First-principles data

CuO in P42/mmc, -0.8% biaxial strain in the (001) plane | PET-MAD-S 1.6 (machine-learned potential) | average volume per atom 11 Å^3/atom; vs experiment: unstrained CuO (C2/c): volume 10.13 Å³/atom (diffraction)
Ge2PtS3Se3, 2D sheet, under an in-plane biaxial strain of +0.5% | MACE-MPA-0+D3(BJ) (machine-learned potential) | strain energy 0.580 meV per atom | average in-plane stress σ2D (+ tensile, − compressive) 0.513 N/m
ZrMoCN in P3m1, +1.5% uniaxial strain along [0001] | r²SCAN | mean strain normal to the load axis -0.755 %
tetragonal MnFe intermetallic in P4/mmm, -4.5% equibiaxial strain in (100), other strain components zero | MEAM (force field) (remark: without LO-TO splitting) | highest Γ-point phonon frequency 253 cm⁻¹
trigonal hafnium titanium niobium nitride Hf2TiNb3N6 in P3m1, +3% uniaxial deformation along [11-20] | LDA | density of electronic states g(E) within roughly 0.4 eV on either side of the Fermi level 0.406 states/eV per atom | strain energy 9.811 meV per atom | σ (uniaxial, tension positive) 10.04 GPa
NiO, sheet | GGA-PBE | net magnetization 0.5 μB per atom
Li2ClF in P4/mmm, -1.5% uniaxial strain along [100] | GGA-PBE | average volume per atom 13 Å^3/atom
SrHfO3 in Cmcm | MACE-MPA-0 (machine-learned potential) | average volume per atom 14 Å^3/atom
tetragonal zirconium(IV) oxide (ZrO2) in P4_2/nmc, +2% uniaxial deformation along [001] | GGA-PBEsol | lowest zone-center optical phonon frequency (negative if imaginary) 97.71 cm⁻¹
rock-salt KBr in Fm-3m, at 3 GPa | PBE+D3 | calculated band-gap energy 4.7 eV; vs experiment: KBr (Fm-3m) at ambient pressure: band gap 7.4 eV
cubic cobalt magnesium titanium oxide CoMgTi4O8 in F-43m | PET-OMat-S (machine-learned potential) | lowest zone-center optical phonon frequency (negative if imaginary) 151.2 cm⁻¹
orthorhombic Pd3Cu3Sn2 intermetallic in Pmm2 | GGA-PBE | E_form -0.2 eV/atom
rhombohedral scandium aluminum oxide Sc3AlO6 in R3 | GGA-PBEsol | average volume per atom 11 Å^3/atom
ThCr2Si2-type LaPd2As2 | vdW-DF | density of electronic states g(E) within roughly 0.2 eV on either side of the Fermi level 0.361 states/eV per atom
B2 nickel monoaluminide, uniaxial ε_[001] = -2.4%, ε⊥ = 0 | GGA-PBE | average nearest-neighbor distance ⟨dNN⟩ 2.485 Å | shortest Ni–X distance (X in the first shell) 2.485 Å | maximum first-shell Ni–neighbour separation r_max 2.485 Å
B2 TiRu | revPBE (remark: without LO-TO splitting) | highest Γ-point phonon frequency 219 cm⁻¹
8H-SiC in P63mc, -1.5% uniaxial strain along [0001] | r²SCAN | lattice parameter a 3.083 Å | lattice parameter c 19.84 Å | density 3.262 g/cc | average nearest-neighbor distance ⟨dNN⟩ 1.869 Å | shortest C–X distance (X in the first shell) 1.867 Å | maximum first-shell C–neighbour separation r_max 1.883 Å; vs experiment: unstrained SiC (6H, P63mc): density 3210 kg/m³ (300 K); unstrained SiC (8H, P63mc): a = 3.078, c = 20.108 Å
rhombohedral cadmium magnesium sulfide CdMg4S5 in R3m | SevenNet-0 (machine-learned potential) | E_form -1.3 eV/atom
In5Sb4As in Imm2 | PET-MAD-S 1.6 (machine-learned potential) | B0 45 GPa
rhombohedral sodium tantalum niobium oxide Na2TaNbO6 in R-3 | HSE06@PBE | calculated band-gap energy 4.2 eV
Mg2Zn2S3Se in Amm2, +1% biaxial strain in the (100) plane | PET-OMat-S+D3(BJ) (machine-learned potential) | average volume per atom 22 Å^3/atom
RuNi2Si6 in P-3m1, +1.6% biaxial strain in the (0001) plane | GGA-PBE | density of electronic states g(E) within roughly 0.2 eV on either side of the Fermi level 0.267 states/eV per atom
trigonal lanthanum oxyselenide (La2O2Se) in P-3m1, +1% uniaxial deformation along [0001] | GGA-PBEsol (remark: doubtful) | me* 0.84 m_e
MgAu2SiS4 in Pmn21 | r2SCAN+D4 (remark: doubtful) | hole conductivity effective mass (directional harmonic mean) 0.688 m_e